Task: estimate the PBE result for Ba$_2$CaWO$_6$ (barium calcium tungsten oxide) in I4/m (ε$_{biax}$ = +2.4% in the (110) plane).
Answer: strain energy 12.51 meV atom⁻¹ and avg. in-plane stress (+ = tension) 5.227 GPa

Q: What does PBE+D3(BJ) give for Cd$_2$Zn$_2$S$_3$Se in P3m1?
A: The electron band mass is 0.14 m0.

Q: What does r2SCAN give for TaNb4CN4 in Amm2 (at 4 GPa)?
A: The density of electronic states g(E) within roughly 0.2 eV on either side of the Fermi level is 0.305 states/eV per atom.

Task: estimate the MACE-MPA-0+D3(BJ) (machine-learned potential) result for TiGeO$_4$ in P6$_3$mc.
Answer: volume 23 Å3/atom

Task: estimate the LDA result for VAsO$_5$ (vanadium(V) oxide arsenate) in Pmn2$_1$ (ε$_{biax}$ = -2.25% in the (001) plane).
Answer: theoretical E$_g$^dir 1.570 eV

Task: estimate the PBE result for calcite-type scandium orthoborate.
Answer: electron band mass 1.55 m0

Q: What does PBE give for rutile germanium oxide in P4$_2$/mnm (ε$_{biax}$ = +0.5% in the (001) plane)?
A: The theoretical E$_{gap}$ is 1.1 eV.
Measurements on unstrained GeO2 (rutile, P42/mnm) find a band gap of 4.68 eV (10 K, optical absorption).

Task: estimate the SevenNet-l3i5 (machine-learned potential) result for A15 V3Ge in Pm-3n.
Answer: volume 14 Å3/atom
Experimentally, it has a volume of 13.61 Å³/atom (diffraction).

Task: estimate the PBE+SOC result for cubic fluorite tin(IV) oxide.
Answer: volume 11 Å3/atom
As measured, SnO2 (P42/mnm) has a volume of 11.91 Å³/atom (diffraction).

Q: What does LDA give for cinnabar-type mercury(II) selenide?
A: The theoretical E$_g$^dir is 0.589 eV.
In experiments on HgSe (F-43m), the band gap is 0.0 eV (zero-gap material).

Q: What does TPSS give for Li$_5$MoNAs$_2$ in P4/mmm?
A: The density of electronic states g(E) within roughly 0.2 eV on either side of the Fermi level is 0.396 states/eV per atom.

Task: estimate the PBEsol result for NaFeAs (sodium iron arsenide) in P4/nmm.
Answer: density of electronic states g(E) within roughly 0.2 eV on either side of the Fermi level 0.501 states/eV per atom

Q: What does r2SCAN+rVV10 give for SnTiTe4 in P-3m1?
A: The theoretical E$_{gap}$ is 0.0 eV.

Q: What does PBEsol give for As$_3$InO$_4$Se$_2$ in Amm2?
A: The D$_{calc}$ is 6.335 g/cm^3, the mean NN distance is 2.213 Å, the unit-cell edge length a is 5.024 Å, the b lattice parameter is 5.028 Å, the unit-cell edge length c is 11.65 Å and the average of the 4 shortest interatomic distances from the As site is 2.058 Å.

Q: What does PBEsol give for CdMnPI in Cm?
A: The distance from phosphorus to the closest atom in its first coordination shell is 2.330 Å and the distance from P to its farthest first-shell neighbor is 2.627 Å.

Task: estimate the GW (G₀W₀@PBE) result for CaF$_2$ (calcium difluoride) in Fm$\bar{3}$m.
Answer: theoretical E$_g$^dir 10.69 eV
Experimentally, it has a smallest direct gap of 12.1 eV (far-UV reflectance).

Task: estimate the optB88-vdW result for half-Heusler LiMgBi in F-43m.
Answer: bulk modulus K 32 GPa

Task: estimate the PBE+U result for Cs$_3$Mg$_2$NiF$_9$ in P6$_3$/mmc.
Answer: maximum local spin moment 1.850 μ_B

Q: What does vdW-DF-cx give for Hf2NbTi5Si8 in Pmm2?
A: The density of electronic states g(E) within roughly 0.4 eV on either side of the Fermi level is 0.576 states/eV per atom.

Q: What does PBE+D3(BJ) give for InPS$_2$Te$_2$ in C2?
A: The distance from Te to its farthest first-shell neighbor is 2.785 Å.

Q: What does PBE give for PbTiO3 in R3m?
A: The volume is 13 Å3/atom.
In experiments on PbTiO3 (P4mm), the volume is 12.63 Å³/atom (diffraction).

Task: estimate the r2SCAN result for Ruddlesden-Popper distrontium stannate in I4/mmm ((001) biaxial strain, ε$_∥$ = +2%, ε$_⊥$ = 0).
Answer: hole effective mass m$_h$* harmonically averaged over directions 1.422 m0, strain energy 9.277 meV atom⁻¹ and avg. in-plane stress (+ = tension) 5.061 GPa

Q: What does r2SCAN+D3(BJ) give for cubic perovskite rubidium trifluorozincate in Pm$\bar{3}$m (ε$_{biax}$ = +1.5% in the (111) plane)?
A: The static dielectric constant ε$_0$ is 8.

Q: What does PBE+D3(BJ) give for LiBiSCl$_2$ in Cmcm (remark: without LO-TO splitting)?
A: The top zone-centre optical mode is 473 cm-1.